DFT results

3R-MoSSe (R3m), -0.75% biaxial strain in the (0001) plane
functional: PET-OMat-S+D3(BJ) (machine-learned potential)
V/N: 18 A^3/atom

YPb2BiO6 (C2/m)
functional: SevenNet-0 (machine-learned potential)
V/N: 16 A^3/atom

Ta5Pt (Cmmm)
functional: EAM (force field)
V/N: 18 A^3/atom

BaSb2O6 (P4/mmm), (001) in-plane biaxial strain of +2%
functional: PET-OMAD-S (machine-learned potential)
V/N: 15 A^3/atom
measured: unstrained BaSb2O6 (P-31m): volume 15.59 Å³/atom (294 K, diffraction)

Al2GeS (I-42d)
functional: HSE06
V/N: 22 A^3/atom

B20 PtAl (P2_13), uniaxial strain ∥ [111]: +1.2%
functional: AM05
V/N: 14 A^3/atom

CaSnSe2 (R-3m)
functional: LDA
V/N: 26 A^3/atom

GeSi4 (I-4m2), external pressure of 1 GPa
functional: PET-OMAD-S (machine-learned potential)
V/N: 20 A^3/atom

Li2O (P4_2/mnm), uniaxial strain ∥ [100]: +0.75%
functional: PBEsol+D3(BJ)
V/N: 9 A^3/atom
measured: unstrained Li2O (Fm-3m): volume 8.23 Å³/atom (diffraction)

TlAlSSe (Pm)
functional: rVV10
V/N: 27 A^3/atom

BaZnGa3 (I-4m2)
functional: LDA
V/N: 21 A^3/atom

Cu4S3O (I-42m)
functional: r²SCAN+D4
V/N: 16 A^3/atom

Al2PAs (P3m1)
functional: r²SCAN+SOC
V/N: 22 A^3/atom

Ca2CdTeO6 (R3)
functional: r²SCAN
V/N: 13 A^3/atom

YRhC2 (C2)
functional: HSE12+SOC
V/N: 13 A^3/atom

LaRh2ZnIn2 (Cccm)
functional: HSE06
V/N: 20 A^3/atom

Cs3AgMoWO8 (P3m1)
functional: HSE06
V/N: 21 A^3/atom

BaSrSc4In2Ga2 (Amm2)
functional: HISS
V/N: 28 A^3/atom

Si7Ge (P-43m)
functional: r²SCAN
V/N: 20 A^3/atom

ScSb2S4Br (C2/m)
functional: r²SCAN
V/N: 25 A^3/atom

AuAsO4 (I-4)
functional: GGA-PBEsol
V/N: 14 A^3/atom

Zr3NbN4 (Pm-3m)
functional: PET-MAD-S 1.6 (machine-learned potential)
V/N: 12 A^3/atom

PtNiCuAl3 (P4mm)
functional: MACE-MPA-0 (machine-learned potential)
V/N: 13 A^3/atom

Mg3VO4 (P2/c), -2.4% biaxial strain in the (100) plane
functional: HSE06
V/N: 9 A^3/atom